Simulation summary

| formula | space group | theory | volume [Å³/atom] | measured |
|---|---|---|---|---|
| Cs2Rb2Sn9 | Imm2 | DFT-PBE | 45.4 | - |
| BaAgCuTe2 | P3m1 | r2SCAN+rVV10 | 28.9 | - |
| ZrPtSn | P6_3mc | DFT-PBE | 20.8 | - |
| NaAuTe | Cmcm | rev-vdW-DF2 | 29.4 | NaAuTe (P63/mmc): volume = 25.54 Å³/atom (diffraction) |
| ZnBe4S5 | P3m1 | DFT-HSE06 | 15.4 | - |
| CeGa6 | P4/nbm | DFT-r2SCAN | 19.9 | volume = 20.07 Å³/atom (diffraction) |
| AgAl3Te5 | P21 | DFT-r2SCAN | 31.5 | - |
| Cr5O8 | R-3m | DFT-r2SCAN | 10.3 | - |
| CoO(OH) | R3m | DFT-r2SCAN | 7.7 | CoO(OH) (P63/mmc): volume = 7.77 Å³/atom (diffraction) |
| Eu2GaAl3 | R-3m | DFT-r2SCAN | 21.4 | - |
| MnU2O2Te2 | P-4m2 | r2SCAN+rVV10 | 22.1 | - |
| NaSbO2 | I-4 | DFT-PBE | 23.0 | - |
| CePd2P2 | I4/mmm | DFT-r2SCAN | 17.2 | - |
| Ba3Fe2RuO9 | R-3m | DFT-r2SCAN | 13.4 | - |
| Na2LiLuBi2 | P-4m2 | r2SCAN+rVV10 | 30.6 | - |
| KAlTe2 | I-42d | HSEsol | 35.2 | - |
| ZrGeTe | P4/nmm | DFT-PBE | 22.9 | volume = 21.42 Å³/atom (diffraction) |
| LiAg2SbS3 | Cc | r2SCAN+rVV10 | 21.1 | - |
| BaSr2RhO5 | Immm | DFT-r2SCAN | 15.1 | - |
| Ba(IO3)2·H2O | C2/c | DFT-r2SCAN | 15.0 | volume = 14.91 Å³/atom (diffraction) |
| Na3BiO3 | P-1 | DFT-PBE | 17.7 | - |
| LaCo2Ga | Pmma | DFT-PBE | 18.0 | - |
| Fe4CoNiIr2 | R-3m | DFT-r2SCAN | 12.7 | - |
| Tc2FeSb | Fm-3m | DFT-PBE | 15.2 | - |
| BaReO3 | P63/mmc | DFT-r2SCAN | 13.8 | - |
| CsBr2F | Cm | r2SCAN+rVV10 | 34.8 | - |
| Cs2MoO4 | C2/m | DFT-PBE | 24.4 | Cs2MoO4 (Pnma): volume = 23.15 Å³/atom (diffraction) |
| β-CsBiS2 | - | HSEsol | 33.2 | - |
| KNaMnS6 | R3 | DFT-r2SCAN | 21.5 | - |
| KAu3Se2 | P-3m1 | DFT-r2SCAN | 28.5 | - |
| (H3O)Na2(HSO4)(SO4)·H2O | P1 | DFT-r2SCAN | 11.4 | NaH3SO5 (Cc): volume = 10.83 Å³/atom (diffraction) |
| AuTlP | C2/m | r2SCAN+rVV10 | 23.2 | - |